Calculated properties

1. ordered CdSe$_{0.6}$Te$_{0.4}$ [Imm2]: r2SCAN volume 31.2 Å³/atom
2. ordered PtSe$_{1.5}$Te$_{0.5}$ [P3m1], under 2 GPa pressure: r2SCAN+D3(BJ) (remark: without LO-TO splitting) highest zone-center phonon 223 cm-1
3. MgCd2Zn2O5 [R3m], +1% biaxial strain in the (10-10) plane: r2SCAN lowest optical phonon at the zone centre (negative if imaginary) 33.15 cm⁻¹
4. ordered CdSe$_{0.25}$Te$_{0.75}$ [Pm], ε$_{biax}$ = -1.5% in the (001) plane: HSE06 lattice constant a 7.358 Å, lattice constant b 4.496 Å, lattice constant c 8.025 Å, density 5.701 g/cm³, mean distance to the nearest neighbour 2.740 Å, shortest distance from Te to its first shell of neighbours 2.802 Å
5. YTaN2O [Ima2]: HSE06 theoretical smallest direct gap 2.333 eV [experimental value: YTaN2O (alloy, Pnma): band gap = 2.1 eV (diffuse reflectance)]
6. Bi$_{4}$Te$_{3}$O$_{4}$ [Amm2], lattice fixed to that of Bi$_{4}$Se$_{3}$O$_{4}$: PBEsol density of states within about 0.4 eV of the Fermi level 0.110 states/eV per atom
7. SrScTe$_{3}$ [C2/m]: PBEsol (remark: doubtful) static dielectric constant 18.6
8. TaRhNiCu [I$\bar{4}$m2]: PBEsol density of states within about 0.2 eV of the Fermi level 0.453 states/eV per atom, mean Fermi velocity 4.691 10⁵ m/s, shear modulus (Hill average) 90.81 GPa, Young's modulus (Hill average) 242.2 GPa, elastic constant C11 299.7 GPa, elastic constant C12 207.7 GPa
9. ZnMnF6 [R-3]: r2SCAN formation energy -2.66 eV/atom
10. TaWSe$_{3}$S [Pm], ε$_{biax}$ = -1.5% in the (001) plane: LDA (VWN) theoretical band gap 0.00 eV
11. PdAu$_{2}$Ga [Fmmm]: PBEsol+SOC theoretical band gap 0.00 eV
12. LiScRhSb [F$\bar{4}$3m]: HSE06 electron effective mass 0.41 m_e
13. Al$_{2}$InGa$_{2}$As$_{5}$ [Cm]: HLE16 hole mass (harmonic mean over directions) 0.205 m_e
14. InGaAlP$_{3}$ [C222$_{1}$]: PBEsol formation energy -0.39 eV/atom
15. Ca3WO6 [P21/c], -1.2% biaxial strain in the (100) plane: PBEsol energy relative to the unstrained cell 2.782 meV/atom, mean in-plane stress, positive in tension -2.963 GPa
16. AgAl3As2Te2 [P-4m2]: r2SCAN (remark: without LO-TO splitting) highest zone-center phonon 378 cm-1